compound & space group & system & functional & remark & result & experiment \\
\hline
In₂O₃ & C2/m, #12 & - & DFT-PBEsol & - & calculated smallest direct gap 0.655 eV & In2O3 (cubic, Ia-3): band gap 2.8 eV (direct) \\
Fe₃CoMnNi & P4mm, #99 & (001)-plane biaxial strain: +1.6% & DFT-PBEsol & - & volume 11.1 Å³/atom & - \\
Cu₂CdGeSe₂Te₂ & P1, #1 & - & DFT-r2SCAN & - & volume 25.8 Å³/atom & - \\
TaTi₃C₂Al₂ & Pmm2, #25 & - & DFT-r2SCAN & - & density of states within about 0.2 eV of the Fermi level 0.691 states/eV per atom & - \\
Nb₅Se₄ & I4/m, #87 & [100] axis strained uniaxially by +1.5% & DFT-r2SCAN & - & lattice constant c 3.442 Å; density 7.574 g/cm³; mean distance to the nearest neighbour 2.642 Å; shortest distance from Nb to its first shell of neighbours 2.601 Å; longest distance from Nb to its first shell of neighbours 2.890 Å; mean transverse strain -0.568 % & unstrained Nb5Se4 (I4/m): c = 3.452 Å (298 K, powder X-ray diffraction) \\
Cs2ZrBr5Cl & I4mm & - & DFT-HSE06 & - & volume 37.8 Å³/atom & - \\
CdCN₂ & I4̄2d, #122 & - & DFT-r2SCAN & - & calculated smallest direct gap 3.195 eV & - \\
Fe2TlTe3 & Cmcm & - & DFT (LDA) & - & calculated band gap 0.00 eV & - \\
β-Si₃N₄ & - & [0001] axis strained uniaxially by -2.4% & DFT-PBEsol & - & lattice constant a 7.661 Å; lattice constant c 2.841 Å; density 3.227 g/cm³; mean distance to the nearest neighbour 1.725 Å; shortest distance from N to its first shell of neighbours 1.724 Å; longest distance from N to its first shell of neighbours 1.739 Å & unstrained Si3N4 (hexagonal, P63/m): a = 7.608, c = 2.911 Å (298 K, hexagonal form with the shorter c axis); unstrained Si3N4 (β, P63/m): density 3200 kg/m³ \\
YZn₂Al & P6₃/mmc, #194 & - & DFT-HSE06 & - & calculated band gap 0.00 eV & - \\
LaPd₄Zn & P6̄m2, #187 & - & SevenNet-0 (machine-learned potential) & - & bulk modulus 129 GPa & - \\
TiMoSnS₆ & R3, #146 & - & DFT-r2SCAN & - & calculated smallest direct gap 0.287 eV & - \\
ZrTiGe₂O₈ & I4̄, #82 & - & TM & doubtful & mean electron effective mass 6.92 m_e & - \\
Rb₂MoOCl₅ & I4mm, #107 & biaxially strained by +2% in the (110) plane, cell otherwise fixed & DFT-r2SCAN & - & net magnetic moment 0.11 μB/atom & - \\
PbSnCuSe3 & P21/m & on the lattice of BaSnCuSe3 & DFT-r2SCAN & - & density of states within about 0.4 eV of the Fermi level 0.417 states/eV per atom & - \\
MgCd₂Sc₆Pb₃ & C2/m, #12 & - & DFT-r2SCAN & - & density of states within about 0.4 eV of the Fermi level 0.917 states/eV per atom; shear modulus (Hill average) 32.87 GPa; Young's modulus (Hill average) 84.71 GPa; Poisson's ratio (Hill average) 0.289; longitudinal speed of sound in a polycrystal 3.999 km/s; transverse speed of sound in a polycrystal 2.179 km/s & - \\